Simulation summary

Compound & Symmetry & System & Method & Remark & Result & observed \\
\hline
monoclinic AcSeBr & P2_1/c & - & r2SCAN with independent particles and HSE06's gap, where absorption reaches 1 per μm & by direct transitions alone, 0.08 eV above the indirect gap & E(α = 1 μm⁻¹) 3.88 eV & - \\
rhombohedral AlLaH6 & R-3m & - & DFT (r2SCAN) & - & volume 9.7 Å3/atom & - \\
monoclinic strontium squarate & C2/c & - & DD-r2SCANH with spin-orbit coupling & - & calculated band-gap energy 5.42 eV & - \\
monoclinic Al2Er4O9 & - & - & DFT (r2SCAN) & 4f moments left out & magnetic moment per atom 0.00 Bohr magnetons per atom & - \\
trigonal BPH2 & P3m1 & - & at 0 K, r2SCAN+rVV10 & - & largest clamped electro-optic coefficient 1.23 pm/V; max. n³r^S 10.4 pm/V; clamped (n³r/ε)_max with ε along the field 2.11 pm/V & - \\
tetragonal bismuth titanate & - & - & DFT (r2SCAN) & - & magnetic moment per atom 0.00 Bohr magnetons per atom & - \\
tetragonal BiYTe & P4/nmm & - & r2SCAN, for the best-conducting or the mean polarisation & - & energy of the first plasmon for the polarisation of highest conductivity or averaged over polarisations 15.97 eV & - \\
orthorhombic SnGa4TeSe3 & Pnma & - & hybrid DFT (HSE06) & - & calculated band-gap energy 1.99 eV & - \\
tetragonal BeCaB2O5 & I-4 & - & r2SCAN, of the electrons alone, at long wavelengths & - & index of refraction (n) 1.509; double refraction 0.038 & - \\
orthorhombic NbAuK2O4 & Amm2 & - & r2SCAN+rVV10 & - & frequency of the lowest-lying optic mode at the zone centre 78 cm⁻¹; max. Gamma-point phonon frequency (incl. LO/TO splitting) 834 cm⁻¹ & - \\
NdCuOTe & P4/nmm & temperature: 600, doping: 20 & a constant relaxation time in r2SCAN with spin-orbit coupling & - & Seebeck coefficient at 600 K and an electron concentration of 10²⁰ cm⁻³ in the constant relaxation time approximation -312 μV K⁻¹; S (p-type, 10²⁰ cm⁻³, 600 K, constant τ) 198 μV K⁻¹ & - \\
monoclinic KB2F7 & C2 & - & r2SCAN+rVV10 & - & volume 12.6 Å3/atom & - \\
tetragonal tin monosulfide & P4/nmm & - & hybrid DFT (HSE06) & - & calculated direct gap Eg^dir 1.11 eV & SnS (orthorhombic, Pnma): smallest direct gap 1.3 eV (approximate) \\
tetragonal Sn2Ag2Sr & I4/mmm & - & r2SCAN+rVV10 & - & volume 25.2 Å3/atom & volume 25.58 Å³/atom (diffraction) \\
ZrTaCN & R3m & - & DFT (r2SCAN) & - & ρ_calc 10.45 g cm⁻³; energy above the convex hull of competing phases 224 meV atom⁻¹; cohesive energy per atom 7.60 eV/atom; density of states at the Fermi level 0.01 per eV per atom & - \\
Rb2PdC2 & P-3m1 & - & hybrid DFT (HSE06) & - & calculated direct gap Eg^dir 2.42 eV & smallest direct gap 2.77 eV (powder, diffuse reflectance) \\